- ramsdellite titanium dioxide (No. 62), +2.4% biaxial strain in the (100) plane: HSE theoretical E<sub>g</sub>^dir 4.150 eV, energy relative to the unstrained structure 9.474 meV/atom, average in-plane stress (tensile positive) 5.360 GPa [measured: unstrained TiO2 (anatase, I41/amd): smallest direct gap 3.98 eV (experiment quoted from earlier work)]